beta-BaCu₂S₂ (-1.5% isotropic strain within the (001) plane) was studied in DFT (PBEsol) (remark: without LO-TO splitting), where its ω_max(Γ) equals 308 1/cm.
TaAl (Pm3̄m) was studied in DFT (PBE), where its average DOS within approximately ±0.2 eV of the Fermi level equals 0.991 states/eV per atom, its free-carrier plasma energy averaged over all directions equals 6.095 eV and its (ρλ)_avg over directions equals 7.019 10⁻¹⁶ Ω m².
Within HSE06@PBE, PdCdF6 (R-3) is found to have a calculated bandgap of 4.0 eV.
rock salt TiN (Fm3̄m) was studied in revPBE, where its average DOS within approximately ±0.4 eV of the Fermi level equals 0.399 states/eV per atom.
Within DFT (PBEsol), hexagonal Na₃Sb is found to have a lowest optical phonon frequency at Γ (imaginary shown as negative) of 46.51 1/cm.
Within DFT (PBEsol), Al3Ag (Pm-3m) is found to have an average DOS within approximately ±0.4 eV of the Fermi level of 0.349 states/eV per atom, a highest phonon frequency at q = 0 for the cell used in the calculation of 286.4 1/cm and a mixing energy relative to Al and Ag in the Fm3̄m structure of 22.21 meV per atom.
AuAg₂Pd (P6̄m2) was studied in DFT (PBEsol) (remark: doubtful), where its average DOS within approximately ±0.2 eV of the Fermi level equals 0.343 states/eV per atom and its avg. Fermi velocity vF equals 9.414 10⁵ m/s.
TiRuAgAl (I4̄m2) was studied in PET-MAD-S 1.6 (machine-learned potential), where its G_VRH equals 40.44 GPa, its Hill-averaged Young's modulus equals 111.9 GPa, its C11 equals 198.0 GPa, its C12 equals 185.8 GPa, its C13 equals 111.6 GPa and its C33 equals 228.6 GPa.
half-Heusler YNiSb (+3% uniaxial deformation along [001]) was studied in PET-OMat-S (machine-learned potential), where its atomic volume equals 22 Å3/atom. Experiment gives unstrained YNiSb (F-43m) a volume of 20.96 Å³/atom (diffraction).
Within DFT (PBE), D022 NbAl3 (I4/mmm) is found to have an atomic volume of 16 Å3/atom.
Within DFT (r2SCAN), Au (Fm3̄m) is found to have an atomic volume of 18 Å3/atom. In experiments on it, the volume is 16.88 Å³/atom (293 K, diffraction).
Within HSE06@PBE, Nowotny–Juza LiZnAs (-2% isotropic strain within the (001) plane) is found to have a calculated bandgap of 1.5 eV. In the lab, unstrained LiZnAs (F-43m) shows a band gap of 1.5 eV (direct).
α-Mg was studied in DFT (PBEsol) (remark: doubtful), where its dimensionless electron–phonon coupling λel-ph equals 0.239. As measured, it has an electron–phonon coupling constant of 0.35 (empirical, from tunnelling, Tc and specific heat).
fcc Ag was studied in DFT (PBEsol), where its atomic volume equals 17 Å3/atom. In experiments on it, the volume is 16.87 Å³/atom (diffraction).
omega-Ti was studied in DFT (PBE), where its average DOS within approximately ±0.2 eV of the Fermi level equals 0.969 states/eV per atom and its avg. Fermi velocity vF equals 2.347 10⁵ m/s.
InGaAl₂P₄ (I4̄2m) was studied in GFN1-xTB (tight binding), where its atomic volume equals 23 Å3/atom.